Simulation summary

r²SCAN+rVV10 gives vacancy-ordered double perovskite Rb2TeBr6 [Fm-3m] a bulk modulus K of 17 GPa. In the lab, it shows a bulk modulus of 15.25 GPa (powder, synchrotron X-ray diffraction to 6.8 GPa). r²SCAN+rVV10 predicts that rhombohedral Tl3USb3S8 [R-3m] has a m* of holes parallel to the (001) plane of 14 m_0. DFT-r2SCAN gives cubic Hf3ZrN3 [I-43m] a heat of formation of -1.6 eV/atom. DFT-r2SCAN predicts that trigonal TiTa3C2As2 [P3m1] has a C_abs/V of a small sphere in water (400–700 nm) of 13 μm²/μm³ and a C_abs/V of a small sphere in water (700–1350 nm) of 4.5 μm²/μm³. DFT-r2SCAN gives tetragonal YC2 [I4/mmm] a plasma frequency ωp of 6.83 eV, a √⟨v_F²⟩ of 10.0 ×10⁵ m/s, a resistivity–mean free path product (ρλ) of 10.9 ×10⁻¹⁶ Ω m², a lowest plasma frequency ωp of 6.43 eV, an ωp,max of 7.58 eV and a ρ0λ along the best axis of 8.81 ×10⁻¹⁶ Ω m². DFT-r2SCAN gives the 193Ir Mössbauer spectrum of Sm3Ir2Si2 [Cmcm] an average isomer shift relative to Ir metal of 1.16 mm/s. r²SCAN+U shifted to the HSE06 gap gives rhombohedral Na2CeCo3F12 [R-3m] a calculated absorption threshold measured from the band-gap energy of 0.37 eV, a direct optical absorption onset E_onset at 10 μm⁻¹ of 5.43 eV, an α_direct at λ = 589 nm of 0.00 per μm and a theoretical maximum power conversion efficiency of a 0.5 μm thick solar cell from direct absorption of 3.1 %. DFT-r2SCAN predicts that hexagonal CaNi6Sb4 [P-6m2] has an optical reflectivity R at 450 nm of 41 %, an optical reflectivity R at 550 nm of 44 %, an optical reflectivity R at 633 nm of 46 % and an optical reflectivity R at 650 nm of 47 %. r²SCAN+U gives triclinic SrLaMnSnO6 [P1] a magnetic polarization J of 0.36 T. DFT-r2SCAN gives orthorhombic Ca2AuGe2Si [Fmmm] a heat of formation of -0.7 eV/atom. DFT-r2SCAN gives tetragonal Cd4OF6 [P42/nmc] a shear modulus of elasticity of 32.7 GPa, a Young's modulus E of 89.0 GPa, a ν of 0.36, a ρ_calc of 6.31 g/cm^3, an incompressibility K of 106 GPa and a universal elastic anisotropy (AU) of 0.06. r²SCAN+U gives KV(CO3)2 [P-1] a cell volume per atom of 12 Å3/atom.